DFT results

## monoclinic In₃GaP₂As₂ (space group No. 8)
MACE-MPA-0 (machine-learned potential) results
atomic volume: 26.6 Å³ per atom

## monoclinic In₄Te₅S (space group No. 8)
GGA-PBEsol results
calculated band gap Eg: 0.44 eV

## orthorhombic Na₂ZnSnO₄ (space group No. 20), on the lattice of Na2ZnGeO4
HSE06@PBE results
calculated direct band gap: 3.598 eV

## trigonal InGa₂As₂Sb (space group No. 156), +3% biaxial strain in the (0001) plane
GGA-PBE results
remark: doubtful
average DOS within approximately ±0.2 eV of the Fermi level: 0.031 states/eV per atom

## orthorhombic PbSnTe₂ (space group No. 51)
r²SCAN results
atomic volume: 34.2 Å³ per atom

## cubic AgAu₂Sn (space group No. 216)
GGA-PBE results
calculated band gap Eg: 0.00 eV

## rutile HfO₂, +1.2% biaxial strain in the (001) plane
MACE-MPA-0 (machine-learned potential) results
atomic volume: 12.9 Å³ per atom
measured: unstrained HfO2 (P21/c): volume 11.53 Å³/atom (diffraction)

## Pb2SnTiO6 (space group P4/mmm), at 12 GPa
revPBE results
calculated band gap Eg: 2.57 eV